Crystal & Space group & Functional & Remark & Result & experiment \\
\hline
RuRhAl2 & Fm-3m & MACE-MPA-0 (machine-learned potential) & - & VRH shear modulus G 138.7 GPa; Young's modulus E in the Hill approximation 341.7 GPa; elastic modulus C$_{11}$ 412.8 GPa; elastic modulus C$_{12}$ 112.1 GPa; elastic modulus C$_{44}$ 131.4 GPa; VRH Poisson's ratio 0.232 & - \\
fcc Au & - & PET-OMat-S (machine-learned potential) & - & VRH shear modulus G 2.77 GPa; Young's modulus E in the Hill approximation 8.24 GPa; elastic modulus C$_{11}$ 132.8 GPa; elastic modulus C$_{12}$ 130.8 GPa; elastic modulus C$_{44}$ 5.35 GPa; VRH Poisson's ratio 0.490 & shear modulus 28 GPa (fcc, polycrystal), Young's modulus 74.5 GPa (electrodeposit), C11 192.3 GPa (fcc, 300 K), C12 157 GPa (fcc, single crystal, 298 K), C44 42.4 GPa (cubic, 298 K), Poisson's ratio 0.42 \\
simple cubic Sn & - & PET-OMat-S (machine-learned potential) & - & VRH shear modulus G 15.08 GPa; Young's modulus E in the Hill approximation 40.84 GPa; elastic modulus C$_{11}$ 120.2 GPa; elastic modulus C$_{12}$ 9.91 GPa; elastic modulus C$_{44}$ 3.69 GPa; VRH Poisson's ratio 0.354 & Sn (I41/amd): shear modulus 18 GPa, Young's modulus 50 GPa (293 K, annealed); Sn (tetragonal, I41/amd): Poisson's ratio 0.33 (298 K) \\
HfVN$_2$ & P4/mmm & MACE-MPA-0 (machine-learned potential) & - & VRH shear modulus G 106.0 GPa; Young's modulus E in the Hill approximation 277.1 GPa; elastic modulus C$_{11}$ 406.7 GPa; elastic modulus C$_{12}$ 177.6 GPa; elastic modulus C$_{13}$ 144.5 GPa; elastic modulus C$_{33}$ 407.0 GPa & - \\
wurtzite AlAs & - & PET-OMAD-S (machine-learned potential) & - & VRH shear modulus G 35.32 GPa; Young's modulus E in the Hill approximation 90.76 GPa; elastic modulus C$_{11}$ 121.8 GPa; elastic modulus C$_{12}$ 52.87 GPa; elastic modulus C$_{13}$ 35.53 GPa; elastic modulus C$_{33}$ 141.2 GPa & AlAs (F-43m): shear modulus 42.4 GPa, Young's modulus 116 GPa \\
ReFePt$_2$ & Pmmm & PET-OMat-S (machine-learned potential) & not the ground state & VRH shear modulus G 113.9 GPa; Young's modulus E in the Hill approximation 295.2 GPa; highest Γ-point phonon frequency of the simulation cell 214.6 cm^-1 & - \\
CsY$_2$CuS$_4$ & Cmcm & PET-MAD-S 1.6 (machine-learned potential) & - & VRH shear modulus G 34.41 GPa; Young's modulus E in the Hill approximation 86.05 GPa & - \\
wurtzite SiGe & - & SevenNet-0 (machine-learned potential) & - & VRH shear modulus G 32.42 GPa; Young's modulus E in the Hill approximation 85.29 GPa; elastic modulus C$_{11}$ 117.0 GPa; elastic modulus C$_{12}$ 55.49 GPa; elastic modulus C$_{13}$ 52.13 GPa; elastic modulus C$_{33}$ 142.4 GPa & - \\
InGaAlAs$_3$ & P3m1 & PBEsol & - & VRH shear modulus G 35.08 GPa; Young's modulus E in the Hill approximation 89.12 GPa; elastic modulus C$_{11}$ 116.3 GPa; elastic modulus C$_{12}$ 40.20 GPa; elastic modulus C$_{13}$ 34.74 GPa & - \\
ZB InP & - & PBEsol+D3 & - & VRH shear modulus G 30.82 GPa; Young's modulus E in the Hill approximation 80.22 GPa; elastic modulus C$_{11}$ 93.07 GPa; elastic modulus C$_{12}$ 54.43 GPa; elastic modulus C$_{44}$ 42.16 GPa & shear modulus 34 GPa, Young's modulus 86 GPa, C11 102.2 GPa (single crystal, 298 K), C12 56.1 GPa, C44 46 GPa (cubic ZnS structure) \\
Ti$_2$N$_2$O & Cmc2$_1$ & MACE-MPA-0 (machine-learned potential) & - & VRH shear modulus G 25.72 GPa; Young's modulus E in the Hill approximation 68.58 GPa; VRH Poisson's ratio 0.333; longitudinal sound velocity v$_l$ (polycrystalline) 6.112 km/s; S-wave velocity of the polycrystalline material 3.056 km/s; Θ$_D$ (elastic) 398.1 K & - \\
BaSrHf2O6 & P4/mmm & PBEsol & - & VRH shear modulus G 106.1 GPa; Young's modulus E in the Hill approximation 264.7 GPa; VRH Poisson's ratio 0.247; longitudinal sound velocity v$_l$ (polycrystalline) 6.275 km/s; S-wave velocity of the polycrystalline material 3.638 km/s & - \\
WMoO$_6$ & P2$_1$/m & MACE-MPA-0 (machine-learned potential) & - & VRH shear modulus G 81.29 GPa; Young's modulus E in the Hill approximation 203.1 GPa & - \\
FeCo$_4$Ni & P3m1 & SevenNet-0 (machine-learned potential) & - & VRH shear modulus G 61.53 GPa; Young's modulus E in the Hill approximation 159.5 GPa; elastic modulus C$_{11}$ 201.8 GPa; elastic modulus C$_{12}$ 95.96 GPa; elastic modulus C$_{13}$ 71.21 GPa; elastic modulus C$_{33}$ 304.8 GPa & - \\
AlCl6Cs2Na & Fm-3m & PBE & - & VRH shear modulus G 11.41 GPa; Young's modulus E in the Hill approximation 28.75 GPa; elastic modulus C$_{11}$ 33.94 GPa; elastic modulus C$_{12}$ 12.90 GPa; elastic modulus C$_{44}$ 12.05 GPa & - \\
iodargyrite (AgI) & - & GFN1-xTB (tight binding) & - & VRH shear modulus G 9.39 GPa; Young's modulus E in the Hill approximation 26.20 GPa; elastic modulus C$_{11}$ 54.38 GPa; elastic modulus C$_{12}$ 36.11 GPa; elastic modulus C$_{13}$ 33.13 GPa & shear modulus 4.4 GPa (β), Young's modulus 12 GPa (β), C11 29.3 GPa (295 K), C12 21.3 GPa (wurtzite, 298 K), C13 19.6 GPa (β, single crystal, 298 K, constant electric field) \\
CdZnCl$_4$ & I$\bar{4}$ & PET-MAD-S 1.6 (machine-learned potential) & - & VRH shear modulus G 3.10 GPa; Young's modulus E in the Hill approximation 8.13 GPa; elastic modulus C$_{11}$ 10.86 GPa; elastic modulus C$_{12}$ 3.94 GPa; elastic modulus C$_{13}$ 9.86 GPa; elastic modulus C$_{33}$ 14.93 GPa & - \\
zinc-blende CdTe & F-43m & PET-OMAD-S (machine-learned potential) & - & VRH shear modulus G 13.58 GPa; Young's modulus E in the Hill approximation 36.68 GPa; elastic modulus C$_{11}$ 51.54 GPa; elastic modulus C$_{12}$ 35.43 GPa; elastic modulus C$_{44}$ 19.27 GPa; VRH Poisson's ratio 0.350 & shear modulus 14.2 GPa, Young's modulus 38.4 GPa, C11 53.3 GPa (single crystal, 293 K, ultrasonic), C12 36.81 GPa (zincblende, 298 K), C44 19.9 GPa (cubic, single crystal), Poisson's ratio 0.4 \\
4H-C & - & LDA & - & VRH shear modulus G 553.1 GPa; Young's modulus E in the Hill approximation 1188 GPa; elastic modulus C$_{11}$ 1242 GPa; elastic modulus C$_{12}$ 107.3 GPa; elastic modulus C$_{13}$ 37.84 GPa & C (diamond, Fd-3m): shear modulus 535 GPa (isotropic average), Young's modulus 1000 GPa (298 K) \\
V$_2$IrNiSi$_2$ & R3m & PET-OMat-S (machine-learned potential) & - & VRH shear modulus G 78.26 GPa; Young's modulus E in the Hill approximation 204.4 GPa; elastic modulus C$_{11}$ 287.4 GPa; elastic modulus C$_{12}$ 124.6 GPa; elastic modulus C$_{13}$ 112.1 GPa; elastic modulus C$_{33}$ 304.7 GPa & - \\
Fe$_3$Co$_4$Ni$_5$ & P2/m & MACE-MPA-0 (machine-learned potential) & - & VRH shear modulus G 91.17 GPa; Young's modulus E in the Hill approximation 235.7 GPa; VRH Poisson's ratio 0.292; longitudinal sound velocity v$_l$ (polycrystalline) 6.016 km/s; S-wave velocity of the polycrystalline material 3.258 km/s; Θ$_D$ (elastic) 483.4 K & - \\
Hg2Zn2S3Se & P3m1 & SevenNet-l3i5 (machine-learned potential) & - & VRH shear modulus G 16.61 GPa; Young's modulus E in the Hill approximation 45.05 GPa; elastic modulus C$_{11}$ 69.70 GPa; elastic modulus C$_{12}$ 41.92 GPa; elastic modulus C$_{13}$ 37.22 GPa; elastic modulus C$_{33}$ 103.7 GPa & - \\
Mg$_2$NbO$_4$ & Imma & MACE-MPA-0 (machine-learned potential) & - & VRH shear modulus G 62.44 GPa; Young's modulus E in the Hill approximation 164.2 GPa & - \\
B2 LaMg & Pm-3m & PET-OMat-S (machine-learned potential) & - & VRH shear modulus G 14.84 GPa; Young's modulus E in the Hill approximation 38.63 GPa; elastic modulus C$_{11}$ 38.18 GPa; elastic modulus C$_{12}$ 29.63 GPa; elastic modulus C$_{44}$ 31.80 GPa; VRH Poisson's ratio 0.302 & - \\